The (001) surface of monoclinic TiZrO₄ in P2₁, monoclinic (film thickness 5.1 Å) was studied in GGA-PBEsol, where its electron affinity (EA) equals 1.91 eV. The (001) surface of monoclinic AgYS₂ in C2/m, monoclinic (film thickness 12.2 Å) was studied in LDA, where its electron affinity (EA) equals 4.63 eV. Within HSE, the (010) surface of monoclinic Al₂Ga₃N₂Sb₃ in Cm, monoclinic (film thickness 7.7 Å) is found to have an electron affinity (EA) of 3.59 eV. The (010) surface of monoclinic BiPbO₂F in P2₁/m, monoclinic (film thickness 7.7 Å) was studied in HSE, where its electron affinity (EA) equals 1.62 eV. The (010) surface of Ba2BiSbO6 in C2/m (12.0 Å film) was studied in r2SCAN+D4, where its electron affinity (EA) equals 3.05 eV. The (001) surface of KAuS3 in C2/c (3.4 Å film) was studied in r2SCAN+D3(BJ)-ATM, where its electron affinity (EA) equals 2.70 eV. Within LDA, the (100) surface of orthorhombic Ga₃In₂As₃Sb₂ in Imm2, orthorhombic (film thickness 8.5 Å) is found to have an electron affinity (EA) of 4.05 eV. The (010) surface of monoclinic SnZrSr₂O₆ in P2₁/c, monoclinic (film thickness 5.8 Å) was studied in SG4, where its electron affinity (EA) equals 1.93 eV. Within LDA, the (112̄0) surface of trigonal ScBN₂ in P3m1, trigonal (film thickness 4.6 Å) is found to have an electron affinity (EA) of 2.30 eV. Within LDA, a sheet of monoclinic ZrS₃ in P2₁/m, monoclinic (thickness of 2 layers) is found to have an electron affinity (EA) of 5.16 eV. Within LDA, a (10-11) film of SrO (roughly 15 angstroms thick) is found to have an electron affinity (EA) of 2.33 eV. Within SOGGA, the (010) surface of monoclinic Al₃In₂P₃As₂ in Cm, monoclinic (film thickness 4.0 Å) is found to have an electron affinity (EA) of 3.63 eV. The (010) surface of Cs2Ge3Te5 in C2/m (4.3 Å film) was studied in HSE, where its electron affinity (EA) equals 3.47 eV. Within r²SCAN, the (112̄0) surface of trigonal RhLiKF₆ in P312, trigonal (film thickness 10.5 Å) is found to have an electron affinity (EA) of 7.00 eV. The (101̄0) surface of B8 BaO (film thickness 6.5 Å) was studied in r²SCAN, where its electron affinity (EA) equals 0.60 eV. When BaO (Fm-3m) is measured, the electron affinity is 0.57 eV (powder, quoted from Tsou and Hensley). A neutral missing tin atom (v_Sn) (next to 1 S and 3 Se) in a sheet of Sn₃Se₃S (28 atoms/cell) was studied in WC (remark: doubtful), where its electron affinity (EA) equals 4.67 eV. Within r²SCAN, the (010) surface of orthorhombic FeTlBr₃ in Pnma, orthorhombic (film thickness 3.8 Å) is found to have an electron affinity (EA) of 4.17 eV. The (010) surface of monoclinic In₂RbCsO₂ in Cm, monoclinic (film thickness 3.6 Å) was studied in r2SCAN+D3(BJ)-ATM (remark: doubtful: the cells may differ in a second way, such as a distortion that only some of them made, so their differences needn't come from the stated change), where its electron affinity (EA) equals 1.19 eV. Within HSE06+D3, a sheet of Ca2CdI6 in C2/m (2 layers) is found to have an electron affinity (EA) of 3.54 eV. Within HISS+SOC, the (100) surface of tetragonal Zn₃Hg₂S₄Se in I4̄m2, tetragonal (film thickness 7.9 Å) is found to have an electron affinity (EA) of 3.98 eV. Within TM, a sheet of monoclinic RhBiBr₆ in C2, monoclinic (thickness of 3 layers) is found to have an electron affinity (EA) of 4.76 eV. The (010) surface of InAl2As3 in Cc (18.5 Å film) was studied in HSE03, where its electron affinity (EA) equals 3.97 eV. The (112̄0) surface of trigonal InCdTlBr₆ in P312, trigonal (film thickness 14.0 Å) was studied in HSE, where its electron affinity (EA) equals 3.89 eV. Within HSE, the (100) surface of RbMgBi in P4/nmm (12.4 Å film) is found to have an electron affinity (EA) of 2.81 eV. Within HSE, the (010) surface of monoclinic SnPb₃SSe₃ in Cm, monoclinic (film thickness 8.5 Å) is found to have an electron affinity (EA) of 3.23 eV. A sheet of rhombohedral Mo₂Nb₂O₁₁ in R3̄m, rhombohedral (thickness of 2 layers) was studied in MS2, where its electron affinity (EA) equals 6.33 eV. The (10-10) surface of CdGa2HfO6 in P-3m1 (11.9 Å film) was studied in HSE, where its electron affinity (EA) equals 3.71 eV. The (010) surface of monoclinic AlSr₂GeP in P2₁/m, monoclinic (film thickness 12.7 Å) was studied in LDA, where its electron affinity (EA) equals 2.86 eV. The (101) surface of Cs2RuO2Cl4 in I4/mmm (11.6 Å film) was studied in HSE, where its electron affinity (EA) equals 4.01 eV. The (001) surface of β-KBH₄ (film thickness 6.5 Å) was studied in HISS, where its electron affinity (EA) equals 0.62 eV. The (010) surface of orthorhombic Li₅NBr₂ in Immm, orthorhombic (film thickness 6.0 Å) was studied in optB88-vdW, where its electron affinity (EA) equals 2.50 eV. Within SCAN, the (112̄0) surface of rhombohedral Sc₂Te₃ in R3̄, rhombohedral (film thickness 10.6 Å) is found to have an electron affinity (EA) of 4.87 eV.